crystal  space group  case  experiment  method  remark  result
Cd5 Hf5 Mn1 Zr1  Imm2  -  -  GAM  -  N(E) within ~0.4 eV of E$_F$ 0.589 states/eV per atom
Ag1 Co1 Ni2  Imm2  -  -  DFT (r2SCAN)  -  N(E) within ~0.2 eV of E$_F$ 0.915 states/eV per atom; average Fermi velocity 2.879 10⁵ m/s; spin polarisation near the Fermi level -68.93 %; maximum spin magnetic moment on a single atom 1.966 μB
C1 Mn2 Si2 Ti2  I4/mmm  -  -  DFT (PBEsol)  -  lowest zone-centre optic mode frequency (negative when imaginary) 146.2 1/cm
CuN3  I41/amd  at 2 GPa  CuN3 (I41/a) at ambient pressure: band gap 4.17 eV  hybrid DFT (HSE06)  -  theoretical energy band gap 1.91 eV
GeO2  Ama2  -  GeO2 (amorphous): optical gap 5.63 eV  hybrid DFT (HSE06)  -  theoretical energy band gap 5.68 eV
Ge3 Se1  Cmcm  -  -  hybrid DFT (HSE06)  -  theoretical energy band gap 0.00 eV
O  P42/mnm  at 4 GPa  -  sX-LDA  -  theoretical energy band gap 4.70 eV
Ti2NbAl  P4/mmm  on the lattice of Ti2MoAl  -  DFT (r2SCAN)  -  N(E) within ~0.2 eV of E$_F$ 0.954 states/eV per atom; average Fermi velocity 3.689 10⁵ m/s; Hill shear modulus 60.18 GPa; Young's modulus (Voigt–Reuss–Hill average) 159.6 GPa; single-crystal elastic constant C11 200.0 GPa; single-crystal elastic constant C12 150.5 GPa
Cu1 Ni1 O2  I4$_1$22  +2% biaxial strain in the (100) plane  -  DFT (r2SCAN)  doubtful  strain energy per atom 5.434 meV per atom
Co2 Fe1 Rh1  P4/mmm  -  -  DFT (r2SCAN)  -  N(E) within ~0.2 eV of E$_F$ 0.659 states/eV per atom; average Fermi velocity 4.350 10⁵ m/s; spin polarisation near the Fermi level -52.92 %; Hill shear modulus 71.46 GPa; Young's modulus (Voigt–Reuss–Hill average) 191.3 GPa; single-crystal elastic constant C11 245.7 GPa
Ag1 Au3 Pd4 V4  C2  -  -  GAM  -  theoretical energy band gap 0.00 eV
Au7AgCoSn3  Imm2  -  -  DFT (r2SCAN)  -  ΔE$_f$ 0.06 eV per atom
Lu1 O1 P1 V1  Pmma  +2% biaxial strain in the (100) plane, other dimensions held  -  DFT (r2SCAN)  -  maximum spin magnetic moment on a single atom 2.075 μB; strain energy per atom 11.33 meV per atom; average in-plane normal stress (+ tensile, − compressive) 5.091 GPa
Cr4 Mo2 V3  P$\bar{3}$m1  at 5 GPa  -  DFT (r2SCAN)  -  ΔV/V -1.885 %
Ca1 Ge1 In2 O6  R3  R3 order with 80% unlike pairs  -  DFT (r2SCAN)  -  relative energy vs. the R$\bar{3}$ ordering with 40% heteroatomic pairs -31.34 meV per atom
C4 Ta1 V5  P4/m  -  -  hybrid DFT (HSE06)  -  ΔE$_f$ -0.38 eV per atom
B2 S4 Sr1  Cccm  -  -  BEEF-vdW  -  lowest zone-centre optic mode frequency (negative when imaginary) 49.58 1/cm
Co1 Pt1 Ti6  I4/mmm  +2% biaxial strain in the (001) plane  -  MS-PBEl  doubtful: the average over energy may be far from the value at the Fermi level itself, and can even change the other way  N(E) within ~0.2 eV of E$_F$ 1.262 states/eV per atom
S2 Se2 Sn1 Ti1  C2/m  +1.6% biaxial strain in the (100) plane  -  r2SCAN+rVV10  -  longest Ti bond length in the first coordination shell 2.578 angstrom; ε$_{zz}$ (z normal to the (100) plane) -1.962 %
O8 Sr2 Zr3  C2/m  -  -  hybrid DFT (HSE06)  -  shortest Zr nearest-neighbour distance 2.042 angstrom; longest Zr bond length in the first coordination shell 2.223 angstrom
LuSF  R-3m  -  -  TASK  -  hole eff. mass (directional harmonic avg.) 0.625 m₀
Ag1 Cu2  Cmcm  -  -  DFT (r2SCAN)  -  cell parameter a 8.604 angstrom; unit-cell parameter b 4.384 angstrom; c-axis lattice parameter 4.285 angstrom; calculated density 9.656 g cm⁻³; mean NN distance 2.532 angstrom; shortest Cu nearest-neighbour distance 2.488 angstrom
Pb2Sb2Te3S2  Cm  -  -  DFT (r2SCAN)  -  volume 33.9 Å³/atom
Ge3 Hf1 La2 Rh4  P$\bar{4}$m2  -  -  DFT (PBEsol)  -  ΔE$_f$ -0.92 eV per atom
As1 Ba4 In4 P3  Pm  -  -  SG4  -  N(E) within ~0.4 eV of E$_F$ 0.231 states/eV per atom
C$_{22}$H$_{14}$N$_2$  P2$_1$/c  -  volume 9.59 Å³/atom (293 K, diffraction)  MACE-MPA-0+D3(BJ) (machine-learned potential)  -  volume 9.4 Å³/atom
Cs4 Ir1 S4  C2/m  +3% uniaxial strain along [100]  -  hybrid DFT (HSE06)  not the ground state  theoretical energy band gap 0.87 eV
Cr1 Te5  Cmcm  -  -  DFT (r2SCAN)  -  N(E) within ~0.4 eV of E$_F$ 0.412 states/eV per atom; spin polarisation near the Fermi level 64.28 %; maximum spin magnetic moment on a single atom 3.093 μB
Br6 Cd1 Os1  R$\bar{3}$  -  -  SevenNet-0 (machine-learned potential)  -  Hill shear modulus 7.36 GPa; Young's modulus (Voigt–Reuss–Hill average) 19.02 GPa; single-crystal elastic constant C11 21.97 GPa; single-crystal elastic constant C12 8.00 GPa; single-crystal elastic constant C13 11.95 GPa; single-crystal elastic constant C33 34.91 GPa
Co3 Cr2 Sn2  R3m  -1% biaxial strain in the (0001) plane  -  CHGNet 0.3.0 (machine-learned potential)  -  strain energy per atom 1.339 meV per atom; average in-plane normal stress (+ tensile, − compressive) -1.463 GPa
H1 Na1 Se1 Zn1  R$\bar{3}$m  -  -  DFT (PBEsol)  -  ΔE$_f$ -0.57 eV per atom
CsLiTeBr4Cl2  C2  -  -  hybrid DFT (HSE06)  -  average electron effective mass 1.51 m₀